Task: estimate the SevenNet-l3i5+D3(BJ) (machine-learned potential) result for orthorhombic lanthanum dititanate (Cmc2₁, No. 36) (-0.5% biaxial strain parallel to (010)).
Answer: volume per atom 12.6 Å³/atom
In experiments on unstrained La2Ti2O7 (P21), the volume is 12.65 Å³/atom (diffraction).